C6H12 (P21/c): theory against experiment

Volume
- expt.: 8.02 Å³/atom (110 K, diffraction)
- calculated, rVV10: 7.37 Å³/atom
- calculated, r2SCAN+D3(BJ): 7.405 Å³/atom
- calculated, HSE06+D3: 7.58 Å³/atom
- calculated, PET-OMat-S+D3(BJ) (machine-learned potential): 7.596 Å³/atom